Compound, Space group, System, Method, Remark, Result, experiment
stannite-type Cu₂ZnGeTe₄, -, "silver incorporated on the copper sublattice, 1 in 8", r2SCANh, doubtful, calculated width of the largest electronic gap close to EF 0.364 eV, -
orthorhombic potassium niobium oxide, "Amm2, orthorhombic", "neutral carbon interstitial defect, 30-atom cell", MGGAC, -, calculated E_LUMO − E_HOMO 0.999 eV, -
triclinic calcium manganese pyrophosphate, "P-1, triclinic", "chlorine incorporated on the oxygen sublattice (site 7 of 7), 1 in 28", hybrid DFT (HSE06), -, calculated E_LUMO − E_HOMO 2.477 eV; total magnetic moment per cell 19 μ_B; largest local magnetic moment (spin contribution) 4.471 μ_B, -
Ba2SrZn2Ga2, R-3m, "(11-20) surface, 6.7 Å film", HISS, -, WF 2.70 eV, -
K₂AlF₆, -, "(10-10) slab, about 10 Å thick (on the ordered crystal's own axes), with Rb for the outermost K", DFT-LDA, -, WF 7.47 eV, -
monoclinic CsK₄H₅, "C2/m, monoclinic", "(100) slab, 11.7 Å film", r2SCAN+SOC, -, calculated band gap 3.03 eV, -
rhombohedral BaPt₂CuGa₄, "R-3m, rhombohedral", "neutral platinum-on-gallium antisite (10-fold site), 32-atom cell", hybrid DFT (HSE06), -, DOS near EF (about ±0.4 eV) 0.326 states/eV per atom, -
rhombohedral Mo₂Cr₃Fe, "R-3m, rhombohedral", "lead incorporated on the molybdenum sublattice, 1 in 8", DFT (r2SCAN), "doubtful: the cells may be in different spin or electronic states, so their differences needn't come from the stated change", DOS near EF (about ±0.4 eV) 0.935 states/eV per atom, -
trigonal SrCaAu₂Sn₂, "P-3m1, trigonal", "(11-20) slab, 4.8 Å film", DFT (PBEsol), -, WF 3.49 eV, -
rhombohedral PtNiPb₂O₆, "R3, rhombohedral", "neutral lead vacancy (site 1 of 2), 40-atom cell, from the pure elements", DFT-LDA, not the ground state; doubtful: it includes the strain energy of another functional's geometry, energy of formation 3.44 eV, -
tetragonal Au₂Zn₂In, "P4/mbm, tetragonal", -, DFT (r2SCAN), -, DOS near EF (about ±0.4 eV) 0.290 states/eV per atom, -
NbVC, P3m1, "S substituting for C (next to 6 V), 1 in 12", DFT (r2SCAN), -, substitution energy E_sub 0.16 eV, -
Pb5S2Se3, Immm, "neutral Se vacancy (site 1 of 2), 30-atom cell, from the pure elements", DFT (r2SCAN), -, energy of formation 2.52 eV, -
monoclinic CaLaFeSnO₆, "Pc, monoclinic", "chlorine incorporated on the oxygen sublattice (site 6 of 6), 1 in 24", hybrid DFT (HSE06), not the ground state; doubtful, calculated width of the largest electronic gap close to EF 1.495 eV, -
cubic Ti₂MoAu, "Fm-3m, cubic", "(110) slab, 11.1 Å film", r2SCAN+SOC, doubtful: it includes the strain energy of another functional's geometry, surface energy per unit area 2.11 J/m², -
BaRuAs, P4/nmm, -, PBEsol+DMFT, -, largest paramagnetic-state d-shell local moment at long times 0.075 μ_B; largest instantaneous d-shell magnetic moment 1.452 μ_B; mass enhancement m*/m 1.062, -
TaSn₃S₆Se₂, -, "neutral tin vacancy (next to 6 S) in a sheet, 36-atom cell, from the pure elements", r2SCAN+SOC, doubtful: it includes the strain energy of another functional's geometry, energy of formation 3.03 eV, -
NaInGe2O6, C2/c, "neutral O vacancy (2-fold site), 40-atom cell, from the pure elements", DFT (PBEsol), -, energy of formation 3.51 eV, -
Sr4CaO5, I4/m, "Cu substituting for Ca, 1 in 4", TM, -, total magnetic moment per cell 1 μ_B; largest local magnetic moment (spin contribution) 0.555 μ_B, -
monoclinic chromium thiophosphate, "C2/m, monoclinic", -, M06-2X, -, calculated band gap 4.65 eV, optical gap 1.4 eV (optical absorption edge)
monoclinic Gd₆AsO₈, "Cm, monoclinic", far pair, HSE12s, -, calculated width of the largest electronic gap close to EF 2.619 eV; calculated E_LUMO − E_HOMO 2.619 eV; total magnetic moment per cell 84 μ_B; largest local magnetic moment (spin contribution) 6.954 μ_B, -
orthorhombic Pt₃Si, "Pnma, orthorhombic", "arsenic incorporated on the silicon sublattice, 1 in 8", DFT (PBEsol), -, substitution energy E_sub 1.96 eV, -
orthorhombic V₃C, "Pnma, orthorhombic", -, SevenNet-0 (machine-learned potential), -, isotropic shear modulus μ (Hill approximation) 58.52 GPa; polycrystalline Young's modulus (Hill) 162.2 GPa; Hill-averaged Poisson ratio 0.386; isotropic aggregate VP 7.152 km/s; polycrystalline shear wave velocity 3.080 km/s; Debye temperature from elastic constants 464.6 K, -
tetragonal SnGe₂As₄, "P-42m, tetragonal", -, hybrid DFT (HSE06), -, calculated width of the largest electronic gap close to EF 0.581 eV; calculated E_LUMO − E_HOMO 0.581 eV, -
tetragonal SrCaGe, "P4/nmm, tetragonal", "(100) slab, 12.2 Å film", DFT (PBEsol), -, surface energy per unit area 0.69 J/m², -
rhombohedral LaYPS, "R3m, rhombohedral", "(11-20) slab, 10.1 Å film", HSEsol+SOC, -, calculated band gap 0.00 eV, -
defect chalcopyrite HgAl₂S₄, -, "germanium incorporated on the aluminum sublattice (site 2 of 2), 1 in 16", MACE-MPA-0+D3(BJ) (machine-learned potential), -, substitution energy E_sub 2.28 eV, -
tetragonal MnAu₇, "I4/mmm, tetragonal", "neutral manganese vacancy, 32-atom cell", DFT (r2SCAN), -, DOS near EF (about ±0.4 eV) 0.314 states/eV per atom; spin polarization ratio near the Fermi energy -4.98 %; total magnetic moment per cell 4.7 μ_B; largest local magnetic moment (spin contribution) 4.327 μ_B, -
Ca2MgZn4Al3, P-4m2, -, BEEF-vdW, -, DOS near EF (about ±0.4 eV) 0.432 states/eV per atom, -
SrFeN₂, -, "(110) slab, about 9 Å thick (on the ordered crystal's own axes), with P for the outermost N", DFT (r2SCAN), -, DOS near EF (about ±0.2 eV) 0.513 states/eV per atom, -
tetragonal strontium orthostannate, "P4₂/ncm, tetragonal", "rhenium incorporated on the tin sublattice, 1 in 4", DFT (PBEsol), doubtful: two programs disagree under PBEsol, largest local magnetic moment (spin contribution) 1.559 μ_B, -
tetragonal ScTi₂Ga₄, "I4/mmm, tetragonal", "(101) slab, 4.2 Å film", hybrid DFT (HSE06), doubtful: it includes the strain energy of another functional's geometry, surface energy per unit area 1.60 J/m², -